DFT results

Crystal	Space group	System	Theory	Remark	Theoretical electronic band gap [eV]	experimental value
Ti4AuC2As (11-20)	P-6m2	4.6 Å thick	DFT-r2SCAN	-	0.00	-
Cd2HgTe3	Cc	-	GW (G0W0@r2SCAN)	-	0.91	-
ZrIr3Ge4	Pm	-	SCAN+rVV10	-	0.00	-
strontium titanium trioxide	R-3	-	r2SCAN+D3(BJ)	-	4.15	SrTiO3 (perovskite): band gap 3.2 eV (indirect, approximate)
AgAuTe (001)	C2/m	22.2 Å thick	DFT-HSE06	-	0.00	-
Li2TlAsI6	-	film with its surfaces parallel to the (11-20) planes, roughly 11 angstroms thick, using the ordered phase's crystallographic axes, outermost iodine atoms replaced by bromine	DFT-HSE06	doubtful: a label or description may not fit the structure that was computed	2.41	-
L10 CoNi	P4/mmm	(110) surface, 3.4 Å film	DFT (LDA)	-	0.00	-
β-silver gallate (010)	-	10.6 Å thick	EV93	-	0.81	bulk AgGaO2 (β, cristobalite structure, Pna21): band gap 2.18 eV
ScNiGe	Pnma	-	SCAN+rVV10	-	0.00	-
Y3IrCu2Al3	P-62m	-	DFT-HSE06	-	0.00	-
Mg4Pt2GaSi	P-6m2	-	DFT-r2SCAN	-	0.00	-
perovskite NaOsO3	-	-	vdW-DF	-	0.00	band gap 0.1 eV (extrapolated to 0 K, by optical conductivity)
fluorite-type uranium dinitride (111)	-	18.1 Å thick	LDA+SOC	-	0.63	-
Al5P4Sb (010)	Cm	5.9 Å thick	DFT-HSE06	-	0.94	-
MnNiV2O7	C2	-	HSE12	not the ground state	2.33	-
Zr3TaSe8	R-3m	isolated sheet, 2-layer-thick film	HISS	-	0.00	-